* Ga₂Ag₂Eu in No. 139: r²SCAN V/N 20.9 Å^3/atom
* tetragonal pentaerythritol (C₅H₁₂O₄): MS-B86bl electron band mass 0.83 m_e
* AlNi₅ in No. 123: PBEsol (remark: doubtful: the cell is unstable against strain in DFT) C11 180.8 GPa, C12 240.3 GPa, C13 182.4 GPa, C33 274.5 GPa, C44 141.3 GPa
* MoW₂Ge₂Si₄ in No. 42, sheared by +3% between the [001] and [100] axes: BLYP density of states N(E) averaged over approximately EF ± 0.2 eV 0.137 states/eV per atom
* Ge₂Ga₂Te₅ in No. 164, (0001) in-plane biaxial strain of +0.5%: r2SCAN+rVV10 (remark: doubtful) ΔE vs. the undeformed cell 0.261 meV per atom
* AuAgNa₈Br₆ in No. 71: HSE06 formation energy from the elements -1.26 eV atom⁻¹
* C10H12N2 in Cc, at 0.5 GPa: r2SCAN+D3(BJ) (remark: without LO-TO splitting) top zone-centre optical mode 3192 1/cm
* Sn₄AgAu in No. 123: r2SCAN-L density of states N(E) averaged over approximately EF ± 0.4 eV 0.506 states/eV per atom
* GaRh₂YSi in No. 129: PBEsol C33 201.6 GPa, C44 49.97 GPa, isotropic Poisson ratio (VRH) 0.371, polycrystalline P-wave velocity 5.269 km/s, polycrystalline transverse sound velocity 2.388 km/s, Debye temperature derived from elastic moduli 314.0 K
* V₃B₄ in No. 71, at 6 gigapascals: r2SCAN-L theoretical energy band gap 0.00 eV
* BiScZn in No. 129: r²SCAN V/N 23.6 Å^3/atom
* Mg₃LiKO₄ in No. 8: MACE-MPA-0+D3(BJ) (machine-learned potential) (remark: without LO-TO splitting) top zone-centre optical mode 617 1/cm
* CuCd₅O₆ in No. 157: SevenNet-l3i5 (machine-learned potential) (remark: without LO-TO splitting) top zone-centre optical mode 436 1/cm
* CoIrLu₂ in No. 123: LDA V/N 16.9 Å^3/atom
* CdO in Fm-3m, +1.6% biaxial strain in the (001) plane: PBEsol V/N 13.2 Å^3/atom [expt.: unstrained CdO (Fm-3m): volume 12.95 Å³/atom (diffraction)]
* Ge2Sn4Se5Te in P3m1, +3% shear strain between [1-100] and [11-20]: N12 ΔE vs. the undeformed cell 2.083 meV per atom, τ_shear 0.832 GPa
* Li2SnF6 in P-31m, on the lattice of Li2PbF6: PBEsol theoretical minimum direct energy gap 5.086 eV
* Cu₄AgCo₃ in No. 10: WC (remark: doubtful: it includes the strain energy of another functional's geometry) formation energy from the elements 0.24 eV atom⁻¹
* Zr in Fm-3m: r²SCAN polycrystalline transverse sound velocity 2.315 km/s, Debye temperature derived from elastic moduli 270.4 K [expt.: Zr (P63/mmc): transverse speed of sound 2.403 km/s (polycrystal, 298 K, ultrasonic); Zr (hexagonal): Debye temperature 290 K (approximate)]
* Au₂AgK₂FrP₂ in No. 12: r2SCAN0 theoretical energy band gap 2.26 eV
* C₂₀H₁₆Br₂ in No. 2, at 1.5 gigapascals: r2SCAN+D4 (remark: doubtful) directional harmonic mean hole mass ⟨1/mh*⟩⁻¹ 3.238 m_e
* I-WCu₂S₄: r2SCAN+rVV10 V/N 21.0 Å^3/atom
* Ta2Co6B in Fm-3m, spins ferromagnetic: MS-B86bl formation energy from the elements -0.28 eV atom⁻¹
* FeSr₂O₄ in No. 139, AFM ↑↑↓↓: OFR2 (remark: doubtful) total energy with respect to the ferromagnetically initialised state 75.11 meV per Fe atom